When CdCu2GeTeS3 (Cm, monoclinic) is calculated with r²SCAN with spin-orbit coupling, the electronic band gap E_g at the r²SCAN+SOC level is 0.48 eV. We ran r²SCAN with spin-orbit coupling on defect chalcopyrite HgIn2Te4 (I-4) and found that its electronic band gap E_g at the r²SCAN+SOC level is 0.73 eV. In the lab, it shows a band gap of 0.86 eV. We ran r²SCAN with spin-orbit coupling on ZnBeTe2 (P-4m2) and found that its electronic band gap E_g at the r²SCAN+SOC level is 1.77 eV. When GaZn2CuTe4 (I-42m, tetragonal) is calculated with r²SCAN with spin-orbit coupling, the electronic band gap E_g at the r²SCAN+SOC level is 1.00 eV.